DFT results

hybrid DFT (HSE06) predicts that δ′-NbN (-0.8% [0001] uniaxial strain) has a volume of 10.4 Å³/atom. As measured, unstrained NbN (P63/mmc) has a volume of 10.55 Å³/atom (diffraction).